First-principles data

Crystal	Symmetry	System	Method	Computed bandgap energy [eV]	expt.
chalcopyrite AgGaSe2	I-42d	at 2 GPa	revPBE0	2.22	AgGaSe2 (I-42d) at ambient pressure: band gap = 1.8 eV (powder, optical band gap)
C12 Zr1	Fm-3m, no. 225	-	HISS	0.00	-
famatinite-type In3GaAs4	I-42m	+3% uniaxial strain along [001], other dimensions held	r2SCAN meta-GGA	0.00	unstrained In0.75Ga0.25As (alloy, F-43m): band gap = 0.57 eV (12 K, band-to-band photoluminescence peak)
Cd1 O4 Zn3	R-3m, no. 166	(0001) biaxial strain, ε = +1%	DFT (PBEsol)	0.21	Cd1 O4 Zn3 (alloy, P63mc): band gap = 2.46 eV (film, near-band-edge luminescence)
Ge1 La1 Nb1 O6	P-31c, no. 163	-	HSE06 hybrid DFT	4.77	-
Ge1 O8 Si1 Ti2	I-4m2, no. 119	-	ωB97X	9.52	-
Ge1 I3	R-3, no. 148	under 8 GPa pressure	rev-vdW-DF2	0.95	-
Al1 F6 K2	P-3m1, no. 164	-	OFR2	0.00	-
ScTe2	Immm	+1.5% uniaxial strain along [010]	HSE06 hybrid DFT	0.00	-
hafnon (HfSiO₄)	-	uniaxial strain ∥ [001]: +0.5%	r2SCAN meta-GGA	6.01	unstrained HfSiO4 (amorphous): band gap = 6.0 eV
Bi1 In1	P4/nmm, no. 129	(110) biaxial strain, ε = +2.4%	AM05	0.00	-
Pb7SnS6Se2	C2/m	-1% biaxial strain in the (100) plane	GW (G0W0@r²SCAN)	0.34	-
N2 V1 Zr1	P3m1, no. 156	+2% (0001) biaxial strain, out-of-plane dimension fixed	DFT-LDA	0.00	-
Sb8 Se9	R-3m, no. 166	-	HSE06 hybrid DFT	0.00	-
Nb3 Sb2	R-3m, no. 166	under 2 GPa pressure	DFT-LDA	0.00	-
InGeTe3	R-3	-	r2SCAN meta-GGA	0.95	-